DFT results

Calculations on YRuB2 in Pnma, #62 with isotropic Eliashberg theory in r²SCAN yield a superconducting temperature by isotropic Eliashberg theory of 21.2 K. In the lab, it shows a superconducting temperature of 7.8 K (roughly, by magnetic susceptibility, on a polycrystal). With r²SCAN+DMFT at 600 K with a fixed double counting, paramagnetic, from the conductivity under 0.5 eV, we obtain for Mn5Co6Si in Immm, #71 a plasma energy of the conductivity under 0.5 eV by DMFT of 3.85 eV. With r²SCAN, we obtain for the (10-14) surface of TmIn(BO3)2 in R-3 (remark: 4f levels left out) an ionization energy of 6.8 eV. Calculations on RhSbSe in P213, #198 with r²SCAN+rVV10 yield a shear modulus of 77 GPa and a Young's modulus of 193 GPa. Calculations on rock salt LuBi in Fm-3m, #225 with r²SCAN with spin-orbit coupling yield an inversion energy by r2SCAN (negative if inverted) of -0.29 eV. Calculations on Al4CO4 in Cmc21, #36 with Boltzmann equation in the hybrid HSE06 yield a share of the lattice thermal conductivity that is tunnelling between modes at 300 K by the Boltzmann equation in HSE06 of 0.50 %, a ratio of the best direction's lattice thermal conductivity to the worst's at 300 K by the Boltzmann equation in HSE06 of 1.60, a lattice thermal conductivity in its worst direction at 300 K by the Boltzmann equation in HSE06 of 37.91 W/(m K), a mean width of the phonons, as a share of their frequency, at 300 K by the Boltzmann equation in HSE06 of 0.39 % and a mean lattice thermal conductivity in HSE06 at 300 K of 48.55 W/(m K). With r²SCAN, we obtain for NaMoN2 in Pbca, #61 a bulk modulus of 56 GPa. With r²SCAN+rVV10, we obtain for Ge2TeSe in R-3m, #166 a formation energy of -0.1 eV/atom. With an optimally tuned hybrid with spin-orbit coupling, we obtain for ZnSe in P63mc, #186 a computed band gap of 3.0 eV. As measured, ZnSe (F-43m) has a band gap of 2.58 eV (298 K). Calculations on Li4CaP2 in R-3m, #166 with r²SCAN yield a net magnetic moment of 0.0 μB/atom. With HSE06, we obtain for PbGe(BO3)2 in R-3 a lattice thermal conductivity along a at 300 K by the Boltzmann equation in HSE06 of 5.90 W/(m K), a lattice thermal conductivity along b at 300 K by the Boltzmann equation in HSE06 of 5.90 W/(m K), a lattice thermal conductivity along c at 300 K by the Boltzmann equation in HSE06 of 3.42 W/(m K), a free path beyond which half of the heat is carried at 300 K by the Boltzmann equation in HSE06 of 11.0 nm, a mean lattice thermal conductivity with one isotope of each element at 300 K by the Boltzmann equation in HSE06 of 5.14 W/(m K) and a share of the heat-carrying phonons' scattering that is by four-phonon collisions at 300 K by the Boltzmann equation in HSE06 of 12.0 %. Calculations on ScInN2 in Pmc21, #26 with r²SCAN, from the elastic constants yield a longitudinal sound speed of a polycrystal of 6.28 km/s, a shear sound speed of a polycrystal of 3.03 km/s and a Debye temperature from the elastic constants of 410 K. Calculations on Sc4GeS2 in R-3m, #166 with r²SCAN+rVV10 yield a largest atomic moment of 0.34 μB, a magnetisation of 0.12 T, a size of the spin polarisation at Fermi level of 2 % and a lead of parallel spins over the best other order of 6 meV per magnetic atom. With r²SCAN, we obtain for Li4Ca3Ge2N6 in C2/m, #12 a density of 3.53 g/cm³, an energy above competing phases of -4 meV/atom and a cohesive energy of 4.07 eV/atom. With r²SCAN, we obtain for Ag2MnSiS4 in I-4 a largest atomic moment of 4.18 μB, a magnetisation of 0.00 T and a lead of parallel spins over the best other order of -5 meV per magnetic atom. Calculations on ZnBeSe2 in I-42d, #122 with fully quasi-harmonic phonons in HSE06 (with r²SCAN's k-mesh correction) yield a mean linear thermal expansion at 300 K in the full quasi-harmonic approximation by HSE06 of 8.2 10⁻⁶/K. With r²SCAN+rVV10 with independent particles and HSE06's gap, where absorption reaches 1 per μm, we obtain for In3GaO6 in R-3, #148 (remark: by direct transitions alone, 0.56 eV above the indirect gap) a photon energy at which absorption reaches 1 per μm of 3.63 eV. Calculations on Cu5Zn2Ge in Pm with r²SCAN yield a net magnetic moment of 0.0 μB/atom. Calculations on SrSCl in C2/m, #12 with r²SCAN+U yield a formation energy of -2.1 eV/atom. With HSE06, we obtain for Sr3IrO6 in P21/c, #14 a computed least direct gap of 2.09 eV. Calculations on Ag25Bi3O18 in P-3, #147 with r²SCAN+rVV10 yield a density of 8.38 g/cm³, an energy above competing phases of -6 meV/atom and a cohesive energy of 3.37 eV/atom. Calculations on Cu2HgSnTeS3 in Cm, #8 (temperature: 300) with PBEsol yield a share of the heat-carrying phonons' scattering that is by four-phonon collisions at 300 K by the Boltzmann equation in PBEsol of 24.9 % and a free path beyond which half of the heat is carried at 300 K by the Boltzmann equation in PBEsol of 61.0 nm. With HSE06, we obtain for double perovskite Sr2AlTaO6 in Fm-3m, #225 a computed band gap of 5.2 eV. With r²SCAN+rVV10, we obtain for a (10-14)-oriented ThNbC2 surface in R-3m, #166 a work function of 2.8 eV.